We ran GGA-PBEsol on W<sub>2</sub>Zr<sub>2</sub>C<sub>3</sub> (R-3m) and found that its formation energy is -0.56 eV per atom.
When Mo<sub>2</sub>NbTaP<sub>4</sub> (Amm2) is calculated with r2SCAN+SOC, the formation energy is -0.85 eV per atom.
We ran r2SCAN+D3(BJ)-ATM on NaSbO2 (C2/c) (remark: doubtful: it includes the strain energy of another functional's geometry) and found that its formation energy is -1.65 eV per atom.
We ran OFR2 on Ir<sub>3</sub>SrB<sub>2</sub> (P6/mmm) and found that its formation energy is -0.53 eV per atom.
We ran OFR2 on PtIrW<sub>2</sub> (P4/mmm) and found that its formation energy is -0.24 eV per atom.
When Ge2As2Te5 (P-3m1) is calculated with LDA, the formation energy is -0.04 eV per atom.
When SrTiPd2Al (I-4m2) is calculated with MS1, the formation energy is -0.58 eV per atom.
When Ni2CuAl (Pmmm) is calculated with HSE (remark: doubtful: it includes the strain energy of another functional's geometry), the formation energy is -0.37 eV per atom. In the lab, Ni2CuAl (alloy, Pm-3m) shows a formation enthalpy of -155.6 kJ/mol (high-temperature direct reaction calorimetry).
When YLa<sub>3</sub>O<sub>4</sub>Br<sub>2</sub>I<sub>2</sub> (I4mm) is calculated with r2SCAN+D3(BJ), the formation energy is -3.30 eV per atom.
When Hg2Mg3ZnS4Se2 (Pm) is calculated with GGA-PBEsol, the formation energy is -0.86 eV per atom.
We ran LDA on TiSi<sub>2</sub>C<sub>3</sub> (P3m1) and found that its formation energy is -0.14 eV per atom.
When Hf2IClBr4 (Pm) is calculated with r²SCAN (remark: doubtful: it includes the strain energy of another functional's geometry), the formation energy is -1.62 eV per atom.
When InAl<sub>4</sub>NPAs<sub>3</sub> (Cm) is calculated with HSE, the formation energy is -0.58 eV per atom.
When InCo<sub>2</sub>Ge<sub>2</sub> (P-3m1) is calculated with GGA-PBEsol, the formation energy is -0.11 eV per atom.
When V<sub>5</sub>Ge (Cmmm) is calculated with r2SCAN+D3(BJ)-ATM, the formation energy is -0.23 eV per atom.
We ran r2SCAN+D3(BJ) on Sn<sub>2</sub>GeSi (Fmm2) (remark: doubtful: it includes the strain energy of another functional's geometry) and found that its formation energy is 0.22 eV per atom.
When ZnBe<sub>3</sub>SeTe<sub>3</sub> (R3m) is calculated with r²SCAN, the formation energy is -0.54 eV per atom.
When Ag<sub>2</sub>K<sub>6</sub>IBr<sub>3</sub> (C2) is calculated with rev-vdW-DF2 (remark: doubtful: it includes the strain energy of another functional's geometry), the formation energy is -1.23 eV per atom.
When K2SbO3F (I4mm) is calculated with PBEsol+D3, the formation energy is -2.01 eV per atom.
When PdPtRhSc (Pmmm) is calculated with r²SCAN, the formation energy is -0.86 eV per atom.
We ran r²SCAN on Al<sub>2</sub>VHf (I4/mmm) and found that its formation energy is -0.31 eV per atom.
When GaAl2Sb3 (C222) is calculated with LDA, the formation energy is -0.15 eV per atom.
We ran rVV10 on Ge<sub>2</sub>S<sub>3</sub> (R-3) and found that its formation energy is -0.26 eV per atom.
When SnTiO<sub>4</sub> (I-4m2) is calculated with RPA@r2SCAN, the formation energy is -2.48 eV per atom.